{"compound": "PbTiO3", "space_group": "Pm-3m", "system": "at 5 GPa", "method": "rVV10", "Hill-averaged shear modulus G_H [GPa]": 101.5, "E_Hill [GPa]": 260.4, "elastic stiffness coefficient c11 [GPa]": 333.3, "elastic stiffness coefficient c12 [GPa]": 133.3, "elastic stiffness coefficient c44 [GPa]": 102.5, "experiment": "PbTiO3 (P4mm) at ambient pressure: Young's modulus 81 GPa (298 K); PbTiO3 (cubic paraelectric, Pm-3m) at ambient pressure: C11 234 GPa (783 K), C44 62 GPa (783 K)"}
{"compound": "ordered Ge0.25Si0.75", "space_group": "Fmm2", "method": "PET-OMat-S (machine-learned potential)", "Hill-averaged shear modulus G_H [GPa]": 36.73, "E_Hill [GPa]": 94.50}
{"compound": "Y2HfSiO7", "space_group": "Cm", "method": "MACE-MPA-0 (machine-learned potential)", "Hill-averaged shear modulus G_H [GPa]": 36.29, "E_Hill [GPa]": 97.72}
{"compound": "fluorite-type SnO2", "space_group": "Fm-3m", "method": "MACE-MPA-0 (machine-learned potential)", "Hill-averaged shear modulus G_H [GPa]": 72.03, "E_Hill [GPa]": 195.1, "E − E_rutile [meV per atom]": 216.8, "experiment": "SnO2 (P42/mnm): shear modulus 101.7 GPa, Young's modulus 263 GPa (298 K)"}
{"compound": "Ba2CaTa3O9", "space_group": "P4/mmm", "method": "MACE-MPA-0 (machine-learned potential)", "Hill-averaged shear modulus G_H [GPa]": 63.98, "E_Hill [GPa]": 170.5, "elastic stiffness coefficient c11 [GPa]": 318.5, "elastic stiffness coefficient c12 [GPa]": 99.67, "elastic stiffness coefficient c13 [GPa]": 93.02, "elastic stiffness coefficient c33 [GPa]": 321.5}
{"compound": "Nb2WCN2", "space_group": "P3m1", "method": "MACE-MPA-0 (machine-learned potential)", "Hill-averaged shear modulus G_H [GPa]": 129.6, "E_Hill [GPa]": 346.2, "elastic stiffness coefficient c11 [GPa]": 548.7, "elastic stiffness coefficient c12 [GPa]": 251.8, "elastic stiffness coefficient c13 [GPa]": 230.2, "elastic stiffness coefficient c33 [GPa]": 656.7}
{"compound": "ordered In0.5Ga0.5S", "space_group": "P-3m1", "method": "PET-OMAD-S+D3(BJ) (machine-learned potential)", "Hill-averaged shear modulus G_H [GPa]": 19.89, "E_Hill [GPa]": 50.93, "elastic stiffness coefficient c11 [GPa]": 90.02, "elastic stiffness coefficient c12 [GPa]": 32.30, "elastic stiffness coefficient c13 [GPa]": 16.53, "elastic stiffness coefficient c33 [GPa]": 53.77}
{"compound": "ScIn3C3", "space_group": "P63/mmc", "method": "PET-OMat-S (machine-learned potential)", "Hill-averaged shear modulus G_H [GPa]": 62.03, "E_Hill [GPa]": 155.8, "elastic stiffness coefficient c11 [GPa]": 225.4, "elastic stiffness coefficient c12 [GPa]": 98.89, "elastic stiffness coefficient c13 [GPa]": 46.97, "elastic stiffness coefficient c33 [GPa]": 155.0}
{"compound": "B1 ZnO", "method": "PET-OMat-S (machine-learned potential)", "Hill-averaged shear modulus G_H [GPa]": 56.66, "E_Hill [GPa]": 152.1, "elastic stiffness coefficient c11 [GPa]": 206.1, "elastic stiffness coefficient c12 [GPa]": 137.2, "elastic stiffness coefficient c44 [GPa]": 79.07, "Poisson's ratio (Voigt–Reuss–Hill average)": 0.342, "experiment": "ZnO (P63mc): Young's modulus 127 GPa, Poisson's ratio 0.345 (isotropic average of measured elastic constants); ZnO (wurtzite, P63mc): shear modulus 45 GPa"}
{"compound": "hcp Pd", "method": "PET-OMat-S (machine-learned potential)", "Hill-averaged shear modulus G_H [GPa]": 34.79, "E_Hill [GPa]": 97.30, "elastic stiffness coefficient c11 [GPa]": 212.5, "elastic stiffness coefficient c12 [GPa]": 148.9, "elastic stiffness coefficient c13 [GPa]": 115.3, "elastic stiffness coefficient c33 [GPa]": 250.7, "experiment": "Pd (Fm-3m): shear modulus 44.1 GPa (polycrystal, 293 K); Pd (fcc, Fm-3m): Young's modulus 121 GPa (293 K, dynamic)"}
{"compound": "MgS2", "space_group": "R-3m", "method": "r2SCAN+D4", "Hill-averaged shear modulus G_H [GPa]": 19.83, "E_Hill [GPa]": 54.01, "Poisson's ratio (Voigt–Reuss–Hill average)": 0.362, "speed of sound (longitudinal, polycrystalline) [km s⁻¹]": 6.155, "isotropic aggregate V_S [km s⁻¹]": 2.866, "θ_D^el [K]": 352.4}
{"compound": "trigonal Te", "space_group": "P3121", "method": "PBE+D3(BJ)", "remark": "doubtful", "Hill-averaged shear modulus G_H [GPa]": 23.92, "E_Hill [GPa]": 58.85, "elastic stiffness coefficient c11 [GPa]": 54.67, "elastic stiffness coefficient c12 [GPa]": 12.07, "elastic stiffness coefficient c13 [GPa]": 33.34, "elastic stiffness coefficient c33 [GPa]": 87.14, "experiment": "shear modulus 16 GPa (trigonal), Young's modulus 41.2 GPa (A8), C11 32.57 GPa (single crystal), C12 8 GPa, C13 25 GPa (trigonal, single crystal), C33 71.7 GPa (single crystal)"}
{"compound": "ordered In0.25Ga0.75N", "space_group": "P-4m2", "method": "GGA-PBEsol", "Hill-averaged shear modulus G_H [GPa]": 87.55, "E_Hill [GPa]": 224.6, "elastic stiffness coefficient c11 [GPa]": 318.2, "elastic stiffness coefficient c12 [GPa]": 58.21, "elastic stiffness coefficient c13 [GPa]": 138.1}
{"compound": "Hf3InN4", "space_group": "Pm-3m", "method": "GGA-PBEsol", "Hill-averaged shear modulus G_H [GPa]": 120.8, "E_Hill [GPa]": 310.7, "elastic stiffness coefficient c11 [GPa]": 489.0, "elastic stiffness coefficient c12 [GPa]": 118.2, "elastic stiffness coefficient c44 [GPa]": 90.07, "Poisson's ratio (Voigt–Reuss–Hill average)": 0.286}
{"compound": "Sc2FeO3S", "space_group": "P-6m2", "method": "PET-OMat-S (machine-learned potential)", "remark": "doubtful: it relaxed to a cell whose proportions differ from the given one's by over 8%", "Hill-averaged shear modulus G_H [GPa]": 25.07, "E_Hill [GPa]": 63.30, "elastic stiffness coefficient c11 [GPa]": 219.9, "elastic stiffness coefficient c12 [GPa]": 110.7, "elastic stiffness coefficient c13 [GPa]": 0.49, "elastic stiffness coefficient c33 [GPa]": 14.63}
{"compound": "BaSrRhO4", "space_group": "I4mm", "method": "MACE-MPA-0 (machine-learned potential)", "Hill-averaged shear modulus G_H [GPa]": 45.42, "E_Hill [GPa]": 118.2, "elastic stiffness coefficient c11 [GPa]": 166.5, "elastic stiffness coefficient c12 [GPa]": 66.72, "elastic stiffness coefficient c13 [GPa]": 61.47, "elastic stiffness coefficient c33 [GPa]": 182.2}
{"compound": "SiC", "space_group": "Imm2", "method": "SevenNet-0 (machine-learned potential)", "Hill-averaged shear modulus G_H [GPa]": 88.07, "E_Hill [GPa]": 220.6, "Poisson's ratio (Voigt–Reuss–Hill average)": 0.252, "speed of sound (longitudinal, polycrystalline) [km s⁻¹]": 9.156, "isotropic aggregate V_S [km s⁻¹]": 5.270, "θ_D^el [K]": 795.8, "experiment": "SiC (hexagonal (α)): shear modulus 192 GPa (ceramic, 293 K, high purity, hot-pressed powder); SiC (phase not stated): Young's modulus 410 GPa (ceramic, 293 K), longitudinal speed of sound 12 km/s (ceramic, 298 K, hot-pressed), transverse speed of sound 7700 m/s, or 7.7 km/s (ceramic, hot-pressed), Debye temperature 1200 K (298 K); SiC (α, P63mc): Poisson's ratio 0.16 (ceramic, sintered)"}
{"compound": "NaSrTa2O6", "space_group": "Cmmm", "method": "MACE-MPA-0 (machine-learned potential)", "Hill-averaged shear modulus G_H [GPa]": 82.67, "E_Hill [GPa]": 211.6, "Poisson's ratio (Voigt–Reuss–Hill average)": 0.280, "speed of sound (longitudinal, polycrystalline) [km s⁻¹]": 6.102, "isotropic aggregate V_S [km s⁻¹]": 3.374, "θ_D^el [K]": 476.0}
{"compound": "Rb2PbCuBr6", "space_group": "Fm-3m", "method": "PET-OMat-S (machine-learned potential)", "Hill-averaged shear modulus G_H [GPa]": 7.55, "E_Hill [GPa]": 20.56, "elastic stiffness coefficient c11 [GPa]": 33.16, "elastic stiffness coefficient c12 [GPa]": 20.43, "elastic stiffness coefficient c44 [GPa]": 8.47, "Poisson's ratio (Voigt–Reuss–Hill average)": 0.361}
{"compound": "MoSn2", "space_group": "P6222", "method": "GGA-PBE", "Hill-averaged shear modulus G_H [GPa]": 67.58, "E_Hill [GPa]": 170.1, "elastic stiffness coefficient c11 [GPa]": 205.0, "elastic stiffness coefficient c12 [GPa]": 61.79, "elastic stiffness coefficient c13 [GPa]": 71.64}
{"compound": "In2GaSb3", "space_group": "P3m1", "method": "PET-OMat-S (machine-learned potential)", "Hill-averaged shear modulus G_H [GPa]": 18.81, "E_Hill [GPa]": 48.37, "elastic stiffness coefficient c11 [GPa]": 66.30, "elastic stiffness coefficient c12 [GPa]": 25.64, "elastic stiffness coefficient c13 [GPa]": 19.93, "elastic stiffness coefficient c33 [GPa]": 74.39}
{"compound": "Zr2Ta3C5", "space_group": "R-3m", "method": "MACE-MPA-0 (machine-learned potential)", "Hill-averaged shear modulus G_H [GPa]": 206.5, "E_Hill [GPa]": 511.9, "elastic stiffness coefficient c11 [GPa]": 591.8, "elastic stiffness coefficient c12 [GPa]": 184.2, "elastic stiffness coefficient c13 [GPa]": 205.2, "elastic stiffness coefficient c33 [GPa]": 578.6}
{"compound": "CoRu", "space_group": "P63/mmc", "method": "MACE-MPA-0 (machine-learned potential)", "Hill-averaged shear modulus G_H [GPa]": 127.7, "E_Hill [GPa]": 327.3, "elastic stiffness coefficient c11 [GPa]": 450.0, "elastic stiffness coefficient c12 [GPa]": 192.8, "elastic stiffness coefficient c13 [GPa]": 134.6, "elastic stiffness coefficient c33 [GPa]": 430.1}
{"compound": "chalcopyrite CdSnAs2", "method": "PET-OMAD-S (machine-learned potential)", "Hill-averaged shear modulus G_H [GPa]": 24.58, "E_Hill [GPa]": 64.02, "elastic stiffness coefficient c11 [GPa]": 75.81, "elastic stiffness coefficient c12 [GPa]": 43.71, "elastic stiffness coefficient c13 [GPa]": 43.31, "elastic stiffness coefficient c33 [GPa]": 73.42, "experiment": "Young's modulus 75.3 GPa"}
{"compound": "HgF2", "space_group": "Fm-3m", "method": "MACE-MPA-0 (machine-learned potential)", "Hill-averaged shear modulus G_H [GPa]": 12.46, "E_Hill [GPa]": 35.82, "elastic stiffness coefficient c11 [GPa]": 139.2, "elastic stiffness coefficient c12 [GPa]": 72.39, "elastic stiffness coefficient c44 [GPa]": 5.50, "Poisson's ratio (Voigt–Reuss–Hill average)": 0.437}
{"compound": "Li2Pt5Zn5", "space_group": "Cmm2", "method": "PET-MAD-S 1.6 (machine-learned potential)", "Hill-averaged shear modulus G_H [GPa]": 45.79, "E_Hill [GPa]": 120.3}
{"compound": "CsLuCl4", "space_group": "R-3m", "method": "SevenNet-l3i5 (machine-learned potential)", "Hill-averaged shear modulus G_H [GPa]": 7.35, "E_Hill [GPa]": 19.85, "elastic stiffness coefficient c11 [GPa]": 35.04, "elastic stiffness coefficient c12 [GPa]": 28.19, "elastic stiffness coefficient c13 [GPa]": 12.97, "elastic stiffness coefficient c33 [GPa]": 27.62}
{"compound": "face-centered cubic Au", "method": "MACE-MPA-0 (machine-learned potential)", "Hill-averaged shear modulus G_H [GPa]": 19.48, "E_Hill [GPa]": 55.75, "elastic stiffness coefficient c11 [GPa]": 150.9, "elastic stiffness coefficient c12 [GPa]": 127.2, "elastic stiffness coefficient c44 [GPa]": 27.16, "Poisson's ratio (Voigt–Reuss–Hill average)": 0.431, "experiment": "shear modulus 28.5 GPa (fcc), Young's modulus 77 GPa (298 K, commercially pure), C11 186 GPa (single crystal, 298 K, adiabatic), C12 164.5 GPa (single crystal), C44 42 GPa (fcc), Poisson's ratio 0.44 (293 K)"}
{"compound": "Ti2PdNiSi4", "space_group": "Pm", "method": "PET-OMat-S (machine-learned potential)", "Hill-averaged shear modulus G_H [GPa]": 46.41, "E_Hill [GPa]": 125.6, "Poisson's ratio (Voigt–Reuss–Hill average)": 0.353, "speed of sound (longitudinal, polycrystalline) [km s⁻¹]": 6.145, "isotropic aggregate V_S [km s⁻¹]": 2.925, "θ_D^el [K]": 403.8}
{"compound": "ordered CsSrBr0.5Cl2.5", "space_group": "I4/mmm", "method": "SevenNet-0 (machine-learned potential)", "Hill-averaged shear modulus G_H [GPa]": 9.58, "E_Hill [GPa]": 24.84, "elastic stiffness coefficient c11 [GPa]": 34.16, "elastic stiffness coefficient c12 [GPa]": 20.61, "elastic stiffness coefficient c13 [GPa]": 8.42, "elastic stiffness coefficient c33 [GPa]": 40.34}
{"compound": "TaNb2MoCo8", "space_group": "P3m1", "method": "SevenNet-0 (machine-learned potential)", "Hill-averaged shear modulus G_H [GPa]": 50.56, "E_Hill [GPa]": 141.0, "elastic stiffness coefficient c11 [GPa]": 304.2, "elastic stiffness coefficient c12 [GPa]": 186.4, "elastic stiffness coefficient c13 [GPa]": 178.8, "elastic stiffness coefficient c33 [GPa]": 307.6}
{"compound": "Zn2AsI", "space_group": "R3m", "method": "PET-OMat-S (machine-learned potential)", "remark": "doubtful: it relaxed to a cell whose proportions differ from the given one's by over 8%", "Hill-averaged shear modulus G_H [GPa]": 16.42, "E_Hill [GPa]": 40.39, "elastic stiffness coefficient c11 [GPa]": 70.96, "elastic stiffness coefficient c12 [GPa]": 26.96, "elastic stiffness coefficient c13 [GPa]": 4.44, "elastic stiffness coefficient c33 [GPa]": 34.27}